{"formula": "cubic spinel Cd2SnO4", "xc": "DFT (r2SCAN)", "volume per atom [Å³ per atom]": 14.0, "experimental value": "Cd2SnO4 (Pbam): volume 12.51 Å³/atom (diffraction)"}
{"formula": "Cu2NiAg", "sg": "R3m", "xc": "EAM (force field)", "volume per atom [Å³ per atom]": 13.3}
{"formula": "Al2O3", "sg": "R3m", "xc": "revTPSS", "volume per atom [Å³ per atom]": 9.2, "experimental value": "Al2O3 (R-3c): volume 8.50 Å³/atom (diffraction)"}
{"formula": "Al4P2BiSb", "sg": "Pmm2", "case": "uniaxial [010] strain of -1.2%", "xc": "DFT-PBEsol", "volume per atom [Å³ per atom]": 24.9}
{"formula": "ScI2", "sg": "Fm-3m", "xc": "PET-OMat-S (machine-learned potential)", "volume per atom [Å³ per atom]": 34.1}
{"formula": "WMoAgAl5", "sg": "P4/mmm", "xc": "EAM (force field)", "volume per atom [Å³ per atom]": 17.0}
{"formula": "NaCuO", "sg": "I4/mmm", "xc": "DFT-PBEsol", "volume per atom [Å³ per atom]": 14.9, "experimental value": "volume 15.27 Å³/atom (diffraction)"}
{"formula": "zinc-blende GaAs", "sg": "F-43m", "case": "-4.5% uniaxial strain along [111]", "xc": "DFT-PBE", "volume per atom [Å³ per atom]": 23.1, "experimental value": "unstrained GaAs (F-43m): volume 22.59 Å³/atom (diffraction)"}
{"formula": "CsRbPtCl6", "sg": "F-43m", "case": "at 6 GPa", "xc": "DFT (LDA)", "volume per atom [Å³ per atom]": 21.6}
{"formula": "ScF3", "sg": "Pm-3m", "xc": "AM05", "volume per atom [Å³ per atom]": 16.4, "experimental value": "volume 16.15 Å³/atom (300 K, diffraction)"}
{"formula": "Ti2HfMoC4", "sg": "P2/m", "case": "+1.2% uniaxial strain along [001]", "xc": "PET-OMat-S (machine-learned potential)", "volume per atom [Å³ per atom]": 10.8}
{"formula": "PtNi3Si4", "sg": "Pm", "xc": "r2SCAN+rVV10", "volume per atom [Å³ per atom]": 12.6}